Simulation summary

alpha-quartz SiO2 (P3221), P on Si's site next to a vacancy of O, charge 0, spin 1/2, about C1 symmetry by r2SCAN on HSE06 geometries -> total spin population on the O atoms 0.29 electrons, total spin population on the P atoms 0.28 electrons, total spin population on the Si atoms 0.43 electrons
4H-silicon carbide (P6<sub>3</sub>mc), nearest-neighbor O<sub>C</sub>–B<sub>C</sub> pair, 4H polytype, charge +1, on the C site with 4 Si at 1.89 Å and the C site with 4 Si at 1.88 to 1.90 Å, atom: B with 4 Si at 1.85 to 1.95 Å, part of the defect by PBEsol ΔSCF on r2SCAN geometries (remark: such values missed their lab check, which had only other elements) -> B 1s core-level binding energy shift relative to substitutional B on the Si site in charge state -1 -2.56 eV
Pca2_1 HfO<sub>2</sub> (011) slab in vacuum (8 cation layers), polar c axis, coverage of 3 NH<sub>3</sub> per 37 Å² on each face by r2SCAN+rVV10 (remark: not checked against measurements) -> interlayer spacing between cation layers 1 and 2 (numbered from the positively polarized surface) 1.509 Å, interlayer spacing between cation layers 2 and 3 (numbered from the positively polarized surface) 1.927 Å, interlayer spacing between cation layers 3 and 4 (numbered from the positively polarized surface) 1.743 Å, interlayer spacing between cation layers 4 and 5 (numbered from the positively polarized surface) 1.838 Å, interlayer spacing between cation layers 5 and 6 (numbered from the positively polarized surface) 1.747 Å, interlayer spacing between cation layers 6 and 7 (numbered from the positively polarized surface) 1.829 Å
H<sub>2</sub>O<sub>2</sub>-induced oxidation in water of the Si–Ge linkage in a Si(GeH<sub>3</sub>)<sub>2</sub>(OH)–GeH<sub>3</sub> cluster representing SiGe, extra explicit H2O: 3, etchant: 1 mol/L, path: alternative to lowest found, mechanism: multistep oxidation by ωB97M-V/SMD//B3LYP-D4 (remark: this method missed its lab check; ωB97M-V's barriers for Ge and SiGe are far above those from measured etch rates) -> maximum Gibbs energy rise from the reactants or any minimum to a later transition state at 25 °C 98.9 kJ mol⁻¹
decomposition of surface-bound CH<sub>2</sub>CH to surface-bound CH<sub>2</sub>C and hydrogen adatom on Cu(111) by r2SCAN+rVV10//rev-vdW-DF2 (remark: the same calculation in rev-vdW-DF2 missed its lab check) -> transition-state energy relative to the adsorbed reactant 0.93 eV
pristine m-WO<sub>3</sub>(001), ordered monolayer of the phosphonic acid C18H39O3P (R-PO(OH)2 → RPO3H* + H*, R = octadecyl, H* on a surface anion) by optB88-vdW on rev-vdW-DF2 geometries (remark: not checked against measurements; a small difference, which magnifies errors; at one density or more, protons moved, so the layer isn't quite the equation's product) -> ΔE<sub>rxn</sub> per additional molecule for a coverage change from 1.84 to 3.69 nm⁻² (exothermic if negative) -4.2 eV
surface-fluorinated β-Ga<sub>2</sub>O<sub>3</sub>(010), 11.6 F nm⁻², reaction Ga* + 3 F* + 2 Zn(C2H5)2(g) → Ga vacancy + GaF(C2H5)2(g) + 2 ZnF(C2H5)(g) at a top Ga atom (originally bonded to 3 F and 2 O), 1.37 nm² supercell by ωB97M-V//r2SCAN+rVV10 (remark: r2SCAN+rVV10 missed its lab check on which materials etch; the surface is metastable, as it has a lower form) -> energy change of the overall reaction per etched atom 4.01 eV
Ni(CH<sub>2</sub>CHCH)(a) → Ni(a) + CH<sub>2</sub>CHCH(a) on the NiSi<sub>2</sub>(111) surface terminated by Si by RPBE//rev-vdW-DF2 (remark: this method puts whole depositions too far uphill) -> reaction energy with each species adsorbed separately -0.48 eV
an O vacancy holding one H in amorphous InGaZnO4, charge 0, with H bonded to Zn at 1.82 Å, In at 1.88 Å, and 2.48 Å from the nearest O by r2SCAN (remark: a learned potential made the glass) -> net atomic charge of H from Bader analysis -0.43 e
gas-phase dissociative electron attachment e⁻ + ZnCl(OEt) → ZnCl⁻ + OEt by B2GP-PLYP-D3(BJ)//ωB97X-D3(BJ) (remark: not checked against measurements; a structure keeps a stray imaginary mode) -> reaction threshold energy from thermochemistry at 0 K 1.42 eV
the reaction W(CH3)Br* → W(CH3)* + Br* on W(110) by optB88-vdW//rev-vdW-DF2 (remark: the same calculation in rev-vdW-DF2 missed its lab check) -> transition-state energy relative to the adsorbed reactant 0.50 eV
decomposition of surface-bound AlHF<sub>2</sub> to surface-bound AlF<sub>2</sub> and hydrogen adatom on Ir(111) by harmonic transition-state theory on rev-vdW-DF2 (remark: this method missed its lab check on barriers; a bond is so stretched that an adsorbate may be little more than its pieces; no saddle was found on the path) -> log10 k<sub>fwd</sub> (s⁻¹) at 200 °C 12.0, log10 k<sub>fwd</sub> (s⁻¹) at 300 °C 12.3, log10 k<sub>fwd</sub> (s⁻¹) at 400 °C 12.6
gas-phase reaction SeCl(hmds) → SeCl + hmds, hmds: bis(trimethylsilyl)amido by PBE0-D3(BJ) -> Se-N bond distance to the departing ligand in the reactant complex 1.803 Å, overall Wiberg-Mayer bond order between the leaving ligand and the rest of the complex 1.07, relaxed force constant of the breaking bond 360 N/m, q<sub>Bader</sub>(leaving ligand) in the reactant -0.27 e, electronic dissociation energy with fragments kept at their geometries in the reactant 311 kJ mol⁻¹
bare Ru(0001), reaction [C6H5N]H* + SiH(NMe2)3 → [C6H5N]SiH(NMe2)2* + HNMe2 (SiH(NMe2)3 = tris(dimethylamino)silane) at a full inhibitor layer of aniline (bound by aniline → C6H6N* + ½ H2; 1.9 per nm²), 1.57 nm² cell by r2SCAN+rVV10 -> shorter reacting H-N distance at the transition state 1.24 Å, d<sub>long</sub>(H-N) of the reacting pairs at the TS 1.29 Å, shorter reacting Si-N distance at the transition state 1.83 Å, d<sub>long</sub>(Si-N) of the reacting pairs at the TS 2.08 Å
wurtzite GaN doped with Ca on 6.25% of cation sites and charge-compensated by vacancies on 2.08% of the N sites, σ = 0, monodomain, single SQS configuration, Ga<sub>45</sub>Ca<sub>3</sub>N<sub>47</sub> by r2SCAN+rVV10 -> clamped-ion e33 -0.77 C/m², internal-relaxation part of the piezoelectric stress coefficient e33 1.85 C/m², clamped-ion elastic modulus C33 419 GPa
the gas-phase dissociative electron attachment e⁻ + SiF2(OSiH3) → SiF2⁻ + SiH3O by PBE0-D3(BJ)//ωB97X-D3(BJ) (remark: not checked against measurements) -> reaction threshold energy from thermochemistry at 0 K 3.18 eV
rutile (titanium dioxide), V<sub>O</sub>, charge +1, spin 1/2, about Cs symmetry, nucleus: Ti with 6 O at 1.87 to 2.02 Å, 2.82 Å from the atom with the most spin by PBEsol on HSE06 geometries (remark: hardly checked against measurements for such a metal; the defect's images may have set the spin's place; much of the isotropic part may be the PAW potential's error; its structure isn't quite that of the measured centre; the orbital term is left out, and may be large) -> isotropic part of the ⁴⁷Ti hyperfine tensor 4.62 MHz
tetragonal (P42/nmc) ZrO<sub>2</sub> co-doped with Al on 6.25% and Ce on 3.12% of the cation sites, with compensating vacancies on 1.56% of the O sites, fully relaxed, single Zr<sub>29</sub>Al<sub>2</sub>CeO<sub>63</sub> SQS by HSE06 on r2SCAN+rVV10 geometries (remark: not checked against measurements) -> theoretical band-gap energy (counting any defect levels) 3.99 eV
gaseous CH3CHN by ωB97M-V//ωB97X-D3(BJ) (remark: not checked against measurements) -> adiabatic ionization energy (AIE) including structural rearrangement of the cation 6.41 eV
anatase TiO2 with 1 Sn for Ti in 8 formula units, (001) film at +2% biaxial strain, space group P-42m by LDA (remark: not checked against measurements) -> ΔE<sub>strain</sub> relative to the unstrained structure 24.7 meV per formula unit, average in-plane stress (tensile positive) 5.8 GPa
bare C54-TiSi2(001), reaction MoCl5 → MoCl4* + Cl* at a full inhibitor layer of trimethoxy(propyl)silane (bound by Si(nPr)(OMe)3 → SiC5H13O2* + CH3O*; 1.3 per nm²), 1.57 nm² cell by r2SCAN+rVV10 (remark: an unconfirmed saddle; other bonds change too; the inhibitors move aside, over an unknown barrier; the slab has a lower form) -> transition-state Mo–Cl distance (reacting atoms) 2.76 Å, transition-state Mo–Si distance (reacting atoms) 2.57 Å, transition-state Cl–Ti distance (reacting atoms) 2.60 Å
interstitial H in non-crystalline In-Zn oxide of metal ratio In:Zn = 5:1 by r2SCAN (remark: a learned potential made the glass; not checked against measurements) -> site-to-site spread (SD) of the lowest single-hop O–O proton transfer barrier, q = +1 0.28 eV
Si(100)-(2×1):H with one H bonded to each Si of every dimer, band of the Si-Cl stretch of Cl bonded to Si (mixed with the motion of the slab's own bonds; one mode per cell) at the reacting site after the step Si-H* + HfCl4 → Si-Cl* + HfHCl3, 1.2 nm² surface cell by rev-vdW-DF2 (remark: the product may have lower forms) -> mean length of the bonds involved in the stretch 2.102 Å
gaseous NbF5(OH2)⁻, doublet, anion of: aquapentafluoroniobium by ωB97X-D3(BJ) -> ZPVE 0.958 eV
amorphous phase of In-Ga-Zn-O with 2:2:1 cation stoichiometry, In atom (bonded to 6 O at 2.08 to 2.21 Å), defect-free, melt-quenched sample 1 by r2SCAN with semicore states (remark: such values missed their lab check, which had only other elements; a learned potential made the glass) -> ¹¹⁵In C_Q 76 MHz
Li<sub>2</sub>AuSb (F-43m), structure optimized with r2SCAN by PBEsol (remark: the lattice has imaginary phonons at 295 K in one or more functionals) -> G/A (ballistic) across (001) 0.135 ×10¹⁵ S/m², G/A (ballistic) across (110) 0.128 ×10¹⁵ S/m², G/A (ballistic) across (111) 0.124 ×10¹⁵ S/m²
the gas-phase dissociative ionization e⁻ + C5Me5 → C10H14 (SMILES C=C1C(C)=C(C)C(C)=C1C) + H⁺ + 2 e⁻, parent molecule: pentamethylcyclopentadienyl radical by ωB97M-V//ωB97X-D3(BJ) (remark: not checked against measurements) -> reaction threshold energy from thermochemistry at 0 K 15.67 eV
Li2CuSn (F-43m) by RPBE -> a-axis length 6.393 Å; vs experimental value: a = 6.279 Å (powder X-ray diffraction)
the gas-phase dissociative electron attachment e⁻ + ZnCl(OAc) → ZnCl + OAc⁻ by PBE0-D3(BJ)//ωB97X-D3(BJ) (remark: not checked against measurements) -> reaction threshold energy from thermochemistry at 0 K 1.11 eV
InF3(01-12), reaction In(acac)2* + F* + Hacac(g) → In(acac)3* + HF(g) at a top In atom (originally bonded to 6 F), 1.17 nm² cell by r2SCAN+rVV10 (remark: not checked against measurements; a state may be metastable; crowded by its periodic images) -> ΔE of ligand uptake 0.86 eV
gaseous Au(PH3), name: (phosphine)gold by ωB97M-V//ωB97X-D3(BJ) -> Au 6s component of the MO hosting the attached electron after geometry relaxation of the anion 92 %, H 1s component of the MO hosting the attached electron after geometry relaxation of the anion 4 %, rms radius of the added electron's orbital at the anion equilibrium geometry 2.1 Å
lone Mo adatom on the W-alloyed Co(0001) surface, with W in 25% of top-layer sites by RPBE (remark: the added element's arrangement is assumed) -> shortest distance to an Co atom at the transition state of the lowest-barrier hop 2.19 Å, adatom height at the transition state of the easiest hop, relative to the clean surface's outermost atom 1.78 Å, QTAIM (Bader) charge at the saddle point of the lowest-barrier hop 0.24 e, Hirshfeld spin moment (absolute value) of the diffusing adatom at the top of the lowest hopping barrier 0.08 μB